Computed values

Task: estimate the PET-OMat-S (machine-learned potential) result for Pt4Ga7Al (space group Amm2).
Answer: Voigt–Reuss–Hill shear modulus 21.83 GPa and E_Hill 60.91 GPa

Task: estimate the GGA-PBE result for K3RbSeTe4 (space group Imm2) ((001) plane strained biaxially by -0.5%).
Answer: calculated lowest direct bandgap 0.932 eV

Task: estimate the r²SCAN result for double perovskite Rb2AgSbBr6.
Answer: formation energy from the elements -1.30 eV atom⁻¹

Q: What does PBE+D3(BJ) give for W3MoS3Se5 (space group P3m1)?
A: The calculated lowest direct bandgap is 1.268 eV.

Task: estimate the PBEsol+D3 result for Ga2Al3P3As2 (space group R3m) (remark: doubtful: it includes the strain energy of another functional's geometry).
Answer: formation energy from the elements -0.45 eV atom⁻¹

Task: estimate the GGA-PBEsol result for Sn2Si3 (space group Cm) (+2% biaxial strain parallel to (001), zero out-of-plane strain).
Answer: ΔE vs. the undeformed cell 9.407 meV atom⁻¹ and average in-plane stress (σxx + σyy)/2 (tensile > 0) 2.849 GPa

Task: estimate the r²SCAN result for CrSb2 (space group Fdd2) (+1.5% biaxial strain in the (010) plane).
Answer: electronic density of states near the Fermi level (within about 0.4 eV) 0.268 states/eV per atom and maximum spin magnetic moment on a single atom 3.165 μB
When unstrained CrSb2 (phase not stated) is measured, the ordered moment is 1.94 μB (for Cr, 4 K, neutron diffraction).

Task: estimate the SevenNet-l3i5 (machine-learned potential) result for RuCo2Ni2Si10 (space group R-3m) (+2% biaxial strain in the (0001) plane, other dimensions held).
Answer: ΔE vs. the undeformed cell 10.63 meV atom⁻¹ and average in-plane stress (σxx + σyy)/2 (tensile > 0) 5.953 GPa

Task: estimate the GGA-PBE result for Zn2Ge2AsP3 (space group C2) (at 6 GPa).
Answer: directional harmonic mean hole mass ⟨1/mh*⟩⁻¹ 0.195 m_0

Task: estimate the GGA-PBE result for Cs2AgInCl6 double perovskite (space group Fm-3m) (at 2 GPa) (remark: doubtful).
Answer: average electronic part of the relative permittivity 3.824 and mean long-wavelength refractive index 1.956

Q: What does PBE+rVV10L give for TiSnS4 (space group P3m1) (at 1.5 GPa) (remark: doubtful: the gap is so narrow that the bands may be inverted)?
A: The me* is 0.67 m_0.

Q: What does HSE03 give for Cu2InAlO4 (space group P-3m1) (+1.6% biaxial strain in the (0001) plane, other dimensions held)?
A: The calculated lowest direct bandgap is 2.991 eV.

Q: What does DFT-LDA give for Sn2GeSi (space group C2/m) ((100) plane strained biaxially by +4.5%)?
A: The volume per atom is 28.1 Å3/atom.

Q: What does DFT-LDA give for potassium bifluoride (KHF2) (space group I4/mcm) (uniaxial strain ε = +1.5% along [100])?
A: The calculated bandgap energy is 7.23 eV.

Task: estimate the GGA-PBE result for C15 HfCo2.
Answer: volume per atom 13.6 Å3/atom
In the lab, it shows a volume of 13.68 Å³/atom (diffraction).

Q: What does rSCAN give for manganese phosphorus trisulfide (MnPS3) (space group C2/m) ((001) plane strained biaxially by +3%)?
A: The maximum spin magnetic moment on a single atom is 4.409 μB.
When unstrained MnPS3 (C2/m) is measured, the ordered moment is 4.43 μB (for Mn, by neutron diffraction).

Q: What does rev-vdW-DF2 give for h-boron nitride (space group P6_3/mmc)?
A: The me* is 0.53 m_0.

Task: estimate the r²SCAN result for TiFeCoPt (space group P4mm) (remark: doubtful).
Answer: electronic density of states near the Fermi level (within about 0.2 eV) 0.809 states/eV per atom, average Fermi velocity 2.503 10⁵ m/s, spin polarisation near the Fermi level -68.63 % and maximum spin magnetic moment on a single atom 2.579 μB

Q: What does SevenNet-l3i5 (machine-learned potential) give for Mg2Zn5S6Se (space group R3m)?
A: The formation energy from the elements is -0.95 eV atom⁻¹.

Q: What does r²SCAN give for YAgGe (space group P-62m) (-3% uniaxial strain along [11-20]) (remark: doubtful: the k-mesh, or the interpolation on it, may be too coarse)?
A: The electronic density of states near the Fermi level (within about 0.2 eV) is 0.104 states/eV per atom.

Q: What does PET-OMat-S (machine-learned potential) give for Cs4V2S5 (space group Cm) (remark: without LO-TO splitting)?
A: The top zone-centre optical mode is 464 cm^-1.

Q: What does WC give for B1 scandium monosulfide ((001) plane strained biaxially by +1%)?
A: The electronic density of states near the Fermi level (within about 0.2 eV) is 0.520 states/eV per atom, the average Fermi velocity is 7.354 10⁵ m/s, the ΔE vs. the undeformed cell is 3.127 meV atom⁻¹ and the average in-plane stress (σxx + σyy)/2 (tensile > 0) is 2.687 GPa.

Q: What does HSE give for AlGaN2 (space group P3m1)?
A: The calculated bandgap energy is 4.17 eV.

Q: What does r²SCAN give for InNa3Se2 (space group Pmmm) (at 0.5 GPa) (remark: doubtful: the k-mesh, or the interpolation on it, may be too coarse)?
A: The lattice parameter b is 5.378 angstrom, the density is 3.096 g/cm^3, the nearest-neighbor distance averaged over all atoms is 2.750 angstrom, the shortest Se nearest-neighbour distance is 2.689 angstrom and the relative volume change is -2.967 %.

Task: estimate the HSE result for In2SeS (space group P-6m2) ((0001) plane strained biaxially by +1%).
Answer: calculated bandgap energy 1.16 eV

Q: What does RPBE give for calcium sulfate (CaSO4) (space group F-43m)?
A: The me* is 0.70 m_0.

Q: What does MACE-MPA-0 (machine-learned potential) give for Co4InGe3 (space group R3)?
A: The Voigt–Reuss–Hill shear modulus is 60.68 GPa, the E_Hill is 158.9 GPa, the elastic tensor component C11 is 235.6 GPa, the elastic tensor component C12 is 102.7 GPa, the elastic tensor component C13 is 90.75 GPa and the elastic tensor component C33 is 214.8 GPa.

Task: estimate the r2SCAN+D3(BJ) result for bismuth sulfide (Bi2S3) (space group R-3m) ((0001) plane strained biaxially by +1.5%).
Answer: softest optical mode frequency at q = 0 (negative if unstable) 40.24 cm^-1

Q: What does vdW-DF-C09 give for strontium hexaboride (SrB6) (space group Pm-3m) (uniaxial strain ε = -1.6% along [110])?
A: The volume per atom is 10.6 Å3/atom.

Task: estimate the r²SCAN result for CuRuCoNi (space group F-43m) (remark: doubtful: it includes the strain energy of another functional's geometry).
Answer: formation energy from the elements 0.17 eV atom⁻¹

Task: estimate the rSCAN result for MnFeB8 (space group P2/m).
Answer: magnetization M 0.05 μB/atom

Task: estimate the GGA-PBEsol result for K2Sb2ZrS6 (space group P-3).
Answer: formation energy from the elements -1.00 eV atom⁻¹